First-principles data

Experimentally, Sn4La5 (Pnma) has a volume of 32.83 Å³/atom (diffraction). When Sn4La5 (space group C2/m) is calculated with r²SCAN, the volume per atom is 33.0 Å³/atom.
We ran r²SCAN on Sn4Pt2La3 (space group C2/m) (remark: metallic, and in good metals electrons carry most of the heat) and found that its B/G ratio is 2.38, its longitudinal wave velocity is 3.59 km/s, its shear wave velocity is 1.87 km/s, its average speed of sound is 2.09 km/s, its Debye temperature θD is 206 K and its minimum phonon thermal conductivity is 0.45 W/mK.